crystal	symmetry	case	method	remark	result	experiment
Hf4Co7Ge6	Im-3m	under 2.5 GPa	DFT (PBEsol)	doubtful: the average over energy may be far from the value at the Fermi level itself, and can even change the other way	average DOS within approximately ±0.4 eV of the Fermi level 0.445 states/eV per atom	-
trigonal Se	-	(0001)-plane biaxial strain: +2%	HSE06@PBE	-	theoretical Eg (direct) 1.330 eV	unstrained Se (P3221): smallest direct gap = 1.95 eV (at an unstated temperature)
Au4InBi	P-6m2	at 8 GPa	AM05	-	average DOS within approximately ±0.2 eV of the Fermi level 0.317 states/eV per atom	-
Zr2Cd	I4/mmm	on the lattice of Zr2Ag	DFT (PBE)	-	average DOS within approximately ±0.2 eV of the Fermi level 1.147 states/eV per atom; average Fermi velocity 3.147 10⁵ m/s	-
Sc2ZrAs2S2	Pmmm	-1.5% biaxial strain in the (010) plane	SevenNet-l3i5 (machine-learned potential)	-	cell volume per atom 21.1 Å^3/atom	-
PbSiGe2	Pmm2	at the lattice parameters of SnSiGe2	DFT (LDA)	-	Voigt–Reuss–Hill shear modulus 42.27 GPa; Hill-averaged Young's modulus 106.2 GPa; Poisson's ratio (Hill) 0.256; longitudinal wave velocity of the polycrystalline aggregate 4.408 km s⁻¹; transverse acoustic velocity vT in polycrystalline form 2.523 km s⁻¹; Debye temperature ΘD from the average sound velocity 290.2 K	-
MgZn	P-6m2	-0.75% biaxial strain in the (0001) plane	DFT (PBEsol)	-	lowest optical phonon frequency at Γ (imaginary shown as negative) 167.0 cm-1	-
zinc blende InBi	-	-	DFT (LDA)	doubtful	average DOS within approximately ±0.2 eV of the Fermi level 0.095 states/eV per atom	-
MnCdO4	Imma	under 9 GPa	DFT (PBEsol)	-	a 5.190 Å; b lattice parameter 5.842 Å; c lattice constant 9.661 Å; crystal density 5.246 g cm⁻³; nearest-neighbor distance averaged over all atoms 1.752 Å; average distance from the Mn site to its 6 nearest neighbors 1.872 Å	-
PdPtSe2S2	-	ultrathin sheet, uniaxial strain εxx = +0.75%, x ∥ shortest lattice vector	HSE06@PBE	-	conduction band minimum below the vacuum level 3.88 eV	-
Li2TaNbO6	C2	-	DFT (r2SCAN)	-	theoretical Eg (direct) 4.286 eV	-
ScInAlN3	P3m1	-4.5% uniaxial strain along [1-100], other dimensions held	DFT (LDA)	-	theoretical VBM–CBM gap 1.30 eV	-
TaSnTe4	-	ultrathin sheet, +2% equibiaxial in-plane strain	PET-OMAD-S (machine-learned potential)	-	energy difference ΔE with respect to the unstrained lattice 5.326 meV atom⁻¹; mean normal membrane stress (tension positive) 0.910 N/m	-
W3Ni2	Immm	at the lattice parameters of Fe3Ni2	WC	-	average DOS within approximately ±0.2 eV of the Fermi level 0.726 states/eV per atom	-
SrCaPI	Pmm2	at 3 GPa	DFT (PBEsol)	-	longest I–neighbour distance in the first coordination sphere 3.211 Å; change in cell volume -9.988 %	-
GeSi3	P2/m	-0.5% axial strain in the [100] direction	Tersoff (force field)	-	energy difference ΔE with respect to the unstrained lattice 0.267 meV atom⁻¹; applied uniaxial stress (σ > 0 for tension) -0.828 GPa	-
TiVCu2	Pmm2	-	DFT (PBE)	-	cell volume per atom 13.6 Å^3/atom	-
HfZr2WF12	R-3m	-	PET-OMat-S (machine-learned potential)	doubtful: it relaxed to a cell whose proportions differ from the given one's by over 8%; without LO-TO splitting	highest-frequency Γ mode without LO–TO splitting 481 cm-1	-
Al2P3	C2/m	-	DFT (PBEsol)	-	average DOS within approximately ±0.2 eV of the Fermi level 0.164 states/eV per atom	-
In3Ga4AlAs8	Pm	-	DFT (r2SCAN)	-	theoretical VBM–CBM gap 0.44 eV	-
GdCdO2Br	P21/m	-	PBE+U	-	maximum site-projected spin moment 6.840 Bohr magnetons	-
W2Se3S	Cm	-	r2SCAN+D3(BJ)	-	cell volume per atom 20.0 Å^3/atom	-
GaAl6PAs6	Imm2	-	DFT (PBE)	-	direction-averaged hole mass mh (harmonic mean) 0.251 m₀	-
Al4Sb3Bi	Cm	-	DFT (PBEsol)	-	E_form -0.05 eV/atom	-
Pb4S3Se	Cmmm	(001)-plane biaxial strain: +3%	PET-OMat-S (machine-learned potential)	without LO-TO splitting	highest-frequency Γ mode without LO–TO splitting 208 cm-1	-
VN	P63/mmc	+0.5% biaxial strain in the (0001) plane	DFT (PBE)	-	strain perpendicular to the (0001) plane -0.185 %	-
Sr2ScNbO6	P4/mmm	-	DFT (PBEsol)	-	a 4.031 Å; c lattice constant 8.109 Å; crystal density 5.155 g cm⁻³; nearest-neighbor distance averaged over all atoms 2.127 Å	-
Li2MnV3O8	R3m	under 8 GPa	DFT (PBE)	-	theoretical VBM–CBM gap 0.20 eV	-
MoReS3Se	P3m1	(0001)-plane biaxial strain: +0.5%	DFT (LDA)	-	average DOS within approximately ±0.2 eV of the Fermi level 0.427 states/eV per atom	-
SbO2	I41/amd	-	DFT (PBEsol)	-	cell volume per atom 15.4 Å^3/atom	SbO2 (Pna21): volume = 12.83 Å³/atom (diffraction)
GeSi3C4	P3m1	at the lattice parameters of PbSi3C4	HSEsol	-	theoretical Eg (direct) 4.161 eV	-
CuZn2O3	P3m1	P3m1 order with 17% unlike pairs	DFT (PBE)	-	magnetic moment per atom 0.11 Bohr magnetons per atom	-